First-principles data

Within derived from G0W0 with the Bethe-Salpeter equation (from r2SCAN), RbZn2PS (I4mm) is found to have a calculated abs(E$_g$,opt − 3.1 eV) of 0.21 eV.

Within r2SCAN+rVV10, Cu$_2$CoS$_2$ (I$\bar{4}$m2) is found to have a magnetic moment of 0.0 Bohr magnetons per atom.

LaPdTe (P4/nmm) was studied in DFT (PBE), where its density ρ equals 7.43 g/cm^3, its ΔE vs. competing phases equals 234 meV/atom, its cohesive energy equals 4.47 eV/atom and its DOS(E$_F$) equals 0.31 per eV per atom.

HfPd$_3$ (Pm$\bar{3}$m) was studied in r2SCAN meta-GGA, where its magnetic moment equals 0.0 Bohr magnetons per atom.

KCaBi (F$\bar{4}$3m) was studied in r2SCAN meta-GGA, where its density ρ equals 3.89 g/cm^3, its ΔE vs. competing phases equals 140 meV/atom and its cohesive energy equals 2.48 eV/atom.

RbCaF3 (Pm-3m) was studied in r2SCAN meta-GGA, where its volume per atom equals 18 Å³ per atom. Experimentally, RbCaF3 (Pm-3m) has a volume of 17.56 Å³/atom (diffraction).

Na$_2$CrO$_3$ (Cmc2$_1$) was studied in r2SCAN meta-GGA, where its volume per atom equals 14 Å³ per atom.

Within r2SCAN+rVV10, K$_4$CdP$_2$ (R$\bar{3}$m) is found to have a magnetic moment of 0.0 Bohr magnetons per atom.

Within DFT (PBE), Mn$_3$Co$_3$BeB$_2$ (P$\bar{6}$) is found to have a density ρ of 7.15 g/cm^3, a ΔE vs. competing phases of 36 meV/atom, a cohesive energy of 5.05 eV/atom and a DOS(E$_F$) of 0.53 per eV per atom.

MgAs$_2$ (I4$_1$22) was studied in r2SCAN+rVV10, where its ΔH$_f$ equals -0.4 eV/atom.

Co2MnFe2HfO8 (C2/m) was studied in r2SCAN+U, where its volume per atom equals 12 Å³ per atom.

Mg$_2$NiCu (Fm$\bar{3}$m) was studied in DFT (PBE), where its G equals 35.1 GPa and its E equals 92 GPa.

Within HSE06 hybrid DFT, LiVN2 (P4/nmm) is found to have a calculated smallest direct gap of 0.78 eV.

Cs$_2$Be$_2$O$_3$ (R$\bar{3}$m) was studied in r2SCAN+rVV10, where its density ρ equals 4.28 g/cm^3 and its cohesive energy equals 4.85 eV/atom.

ordered Cs$_{0.5}$K$_{0.5}$I$_{0.5}$Br$_{0.5}$ (C2/m) was studied in DFT (PBE), where its magnetic moment equals 0.0 Bohr magnetons per atom.

Within DFT (PBEsol), LiCuMgS2 (P3m1) is found to have a density ρ of 3.47 g/cm^3.